DFT results

| formula | space group | system | method | remark | result | measured |
|---|---|---|---|---|---|---|
| ScSbS₂ | P1 | - | GGA-PBEsol | - | minimum optical phonon frequency ω_min at the Γ point (imaginary modes negative) 48.91 cm⁻¹ | - |
| Mn₂FeMoO₆ | R3 | - | r²SCAN | doubtful | bulk modulus 193 GPa | - |
| Sn₁₁C | P3m1 | - | r²SCAN | - | minimum optical phonon frequency ω_min at the Γ point (imaginary modes negative) 23.82 cm⁻¹ | - |
| TiNb5N6 | P-62m | - | HSEsol | - | atomic volume 10 Å^3/atom | - |
| Ca2FeO3 | Immm | - | HSE | - | net spin moment 0.7 Bohr magnetons per atom | - |
| SrHOI | P6₃mc | (0001) biaxial strain, ε = -2% | MACE-MPA-0 (machine-learned potential) | - | strain energy E_s 4.270 meV atom⁻¹; average of the two in-plane principal stresses (tension taken as positive) -1.492 GPa | - |
| MgScSe₂ | R3̄m | - | HISS | - | calculated electronic band gap 0.0 eV | - |
| BaAuAgGe₂ | I4̄m2 | - | GGA-PBEsol | - | C33 112.5 GPa; C44 41.36 GPa; orientationally averaged unscreened plasma frequency 5.218 eV; in-plane Drude plasma frequency 4.703 eV; c-axis Drude plasma frequency 6.119 eV; direction-averaged ρλ 15.08 10⁻¹⁶ Ω m² | - |
| Rb₂Ca₂H₄ClF | I4/mmm | - | SG4 | - | atomic volume 20 Å^3/atom | - |
| CdAlPSe | R3m | - | GGA-PBEsol | - | hole effective mass m_h* harmonically averaged over directions 0.282 m0; arithmetic mean of the Voigt and Reuss shear moduli 28.40 GPa; VRH Young's modulus 74.76 GPa; C11 107.6 GPa; C12 45.08 GPa | - |
| Zr₃Sb | Pmmn | - | r2SCAN+D3(BJ) | - | E_f -0.5 eV/atom | - |
| Ca₄PBr₅ | C2/m | - | r²SCAN | - | electron effective mass m* 0.55 m0 | - |
| MoRuHg | I4mm | - | OFR2 | - | atomic volume 17 Å^3/atom | - |
| Ca₃Ag₂Zn | Cmmm | - | HSE | - | calculated electronic band gap 0.0 eV | - |
| V6WGe | Pm-3 | - | DFT-LDA | - | electronic DOS in a window of about ±0.2 eV centered on the Fermi energy 0.815 states/eV per atom | - |
| HfHgS₂ | R3̄m | - | PBE0 | - | atomic volume 30 Å^3/atom | - |
| CaMnBr₄Cl₂ | C2 | - | evGW0@r2SCAN | - | calculated electronic band gap 2.6 eV | - |
| MoCu3 | Pmmm | - | SG4 | - | atomic volume 12 Å^3/atom | - |
| monoclinic tungsten diphosphide | - | - | PET-OMat-S (machine-learned potential) | without LO-TO splitting | ω_max(Γ) 460 cm⁻¹ | highest zone-centre phonon 508 cm⁻¹ (single crystal, Raman scattering) |
| Zr2TiNi | P4mm | - | GGA-PBEsol | - | ρ(300 K) 70 μΩ cm | - |
| Zr₃Ti₃Mn₂CoPd₃ | Cmm2 | - | GGA-PBEsol | doubtful: it relaxed to a cell whose proportions differ from the given one's by over 8% | E_f -0.4 eV/atom | - |
| HfZr₃Cu₂ | P4mm | - | r2SCAN+D3(BJ)-ATM | - | E_f -0.1 eV/atom | - |
| CuSn₂ | Pnnm | - | r2SCAN-L | doubtful: it includes the strain energy of another functional's geometry | E_f 0.1 eV/atom | - |
| PbBeSnTe3 | Imm2 | - | GGA-PBEsol | - | minimum optical phonon frequency ω_min at the Γ point (imaginary modes negative) -264.1 cm⁻¹ | - |